{"formula": "Sc2InAlN4", "sg": "R3m", "case": "+0.75% biaxial strain in the (0001) plane", "xc": "r²SCAN", "strain normal to the (0001) plane [%]": -0.314}
{"formula": "Na3Ag2AuF6", "sg": "C2/m", "case": "-1.6% biaxial strain in the (001) plane", "xc": "rev-vdW-DF2", "volume [Å³ per atom]": 15.2}
{"formula": "Hf4ZrS9Te", "sg": "P3m1", "case": "+1.5% uniaxial strain along [11-20]", "xc": "HSE06+D3(BJ)", "volume [Å³ per atom]": 22.1}
{"formula": "hexagonal NbPtZn", "sg": "P-6m2, no. 187", "xc": "vdW-DF3-opt1", "computed band gap [eV]": 0.00}
{"formula": "trigonal SrMgAu2In2", "sg": "P-3m1, no. 164", "xc": "HSE06", "remark": "without LO-TO splitting", "highest zone-center phonon frequency [cm⁻¹]": 189}
{"formula": "monoclinic Cu2CdGeSSe3", "sg": "Cm, no. 8", "case": "at 3 GPa", "xc": "LDA", "volume [Å³ per atom]": 20.9}
{"formula": "Cs2KAlCl6", "sg": "Fm-3m", "xc": "PBEsol", "volume [Å³ per atom]": 29.4}
{"formula": "VNi5", "sg": "F-43m", "xc": "SevenNet-0 (machine-learned potential)", "bulk modulus [GPa]": 172}
{"formula": "B2CSe", "sg": "I-42d", "xc": "r²SCAN", "remark": "doubtful", "static dielectric constant": 9.9}
{"formula": "tetragonal PrMnSi", "sg": "P4/nmm, no. 129", "xc": "PBEsol", "formation energy [eV per atom]": -0.50}
{"formula": "orthorhombic Ga5PAs2Sb2", "sg": "Imm2, no. 44", "xc": "HSE12s", "bulk modulus [GPa]": 67}
{"formula": "rhombohedral In3AlAs4", "sg": "R3m, no. 160", "xc": "r2SCAN+rVV10", "computed band gap [eV]": 0.49}
{"formula": "monoclinic Na2LaBiTe4", "sg": "P2/m, no. 10", "xc": "MS2", "mean electron effective mass [electron masses]": 0.24}
{"formula": "rhombohedral Sr3Zn3BiAs2H3", "sg": "R3, no. 146", "case": "at 10 GPa", "xc": "r²SCAN", "lowest optical phonon at the zone centre (negative if imaginary) [cm⁻¹]": 82.19}
{"formula": "rhombohedral MgHgSe2", "sg": "R3m, no. 160", "xc": "DD-PBE0+SOC", "computed smallest direct gap [eV]": 0.935}
{"formula": "triclinic HgIn2SeTe3", "sg": "P1, no. 1", "xc": "HSE06", "remark": "without LO-TO splitting", "highest zone-center phonon frequency [cm⁻¹]": 197}
{"formula": "monoclinic Y2Ag2TeSSe2", "sg": "Cm, no. 8", "xc": "PBEsol", "mean electron effective mass [electron masses]": 0.41}
{"formula": "KBaGaO3", "sg": "C2/m", "xc": "PBEsol", "computed band gap [eV]": 2.26}
{"formula": "tetragonal HfZr3Cu2", "sg": "P4mm, no. 99", "xc": "PET-OMat-S (machine-learned potential)", "bulk modulus [GPa]": 104}
{"formula": "monoclinic Sr5CaAg4Zn2", "sg": "C2/m, no. 12", "case": "at 2 GPa", "xc": "PBEsol", "volume [Å³ per atom]": 26.0}
{"formula": "orthorhombic FeB", "sg": "Cmcm, no. 63", "case": "biaxially strained by +2.4% in the (001) plane, cell otherwise fixed", "xc": "r²SCAN", "net magnetic moment [μB per atom]": 1.02, "lab value": "unstrained FeB (Pnma): saturation moment per atom 0.549 μB (powder, magnetometry)"}
{"formula": "hexagonal NbPdAl", "sg": "P63/mmc, no. 194", "case": "lattice parameters set to NbPdGa values", "xc": "LDA+SOC", "density of states within about 0.2 eV of the Fermi level [states/eV per atom]": 0.692}
{"formula": "tetragonal Hf4AgZn", "sg": "P4/mmm, no. 123", "xc": "PBEsol", "density of states within about 0.2 eV of the Fermi level [states/eV per atom]": 0.646, "shear modulus (Hill average) [GPa]": 56.86, "Young's modulus (Hill average) [GPa]": 147.5, "elastic constant C11 [GPa]": 192.1, "elastic constant C12 [GPa]": 68.82, "elastic constant C13 [GPa]": 104.0}
{"formula": "Ni4In5Sn3", "sg": "P-43m", "xc": "HISS", "density of states within about 0.4 eV of the Fermi level [states/eV per atom]": 0.239}